Task: estimate the PBE result for Ba2AgO6I [Fm-3m].
Answer: B0 88 GPa

Task: estimate the PBEsol result for monoclinic HfTiS4 [P2_1/m, #11].
Answer: B0 83 GPa

Task: estimate the MACE-MPA-0 (machine-learned potential) result for monoclinic NaLiLa2Sn4O12 [Pm, #6].
Answer: B0 129 GPa

Task: estimate the PET-OMat-S (machine-learned potential) result for rhombohedral Al4HfZrC5 [R3m, #160].
Answer: B0 184 GPa

Task: estimate the PET-OMAD-S (machine-learned potential) result for monoclinic Sb3V3N8 [Pm, #6].
Answer: B0 34 GPa

Task: estimate the PBEsol result for cubic TlPbI3 [Pm-3m, #221].
Answer: B0 18 GPa

Task: estimate the SevenNet-0 (machine-learned potential) result for Ag2Se [Cmcm] (started as Cmcm).
Answer: B0 23 GPa

Task: estimate the PBEsol result for CdZn2Te3 [P3m1].
Answer: B0 47 GPa

Task: estimate the PET-MAD-S 1.6 (machine-learned potential) result for cubic La3YC [Pm-3m, #221].
Answer: B0 36 GPa

Q: What does SevenNet-l3i5 (machine-learned potential) give for Sr2Fe2O5 [P4/mmm]?
A: The B0 is 114 GPa.

Task: estimate the Stillinger-Weber (force field) result for Hg2STe [R3m] (on the lattice of Cd2STe).
Answer: B0 50 GPa

Task: estimate the LDA result for VFe [Pm-3m].
Answer: B0 264 GPa
When VFe (Pm-3m) is measured, the bulk modulus is 176 GPa (ultrasonic pulse-echo).